DFT results

formula	symmetry	case	experiment	theory	calculated band gap E_g [eV]
hcp silver	-	+0.75% [11-20]/[0001] shear strain	unstrained Ag (Fm-3m): band gap 0 eV (a metal, no gap)	WC	0.00
InAl3As4	R3m	-	-	HSE06	1.72
Al5Co	No. 123	-	-	HSE06	0.00
PbGeO4	Pnc2	-	-	HSE06	1.58
CaPN	No. 11	lattice fixed to that of CaAsN	-	LDA	0.00
Zn2CdHgS3Se	Pm	-1.2% biaxial strain in the (001) plane	-	RS-DDH	1.63
Nb4Ti2C3	No. 164	-	-	PBEsol	0.00
Ni4Sr3BaSi4	No. 107	-	-	BEEF-vdW	0.00
GaInPSb	No. 17	-	-	SCAN	0.00
Ga4N2PAs	No. 111	-	-	HISS	0.33
RuMoTaTi	No. 99	-	-	PBEsol	0.00
red lead	No. 55	-	Pb3O4 (red lead, P42/mbc): band gap 2.25 eV	M06-SX	2.13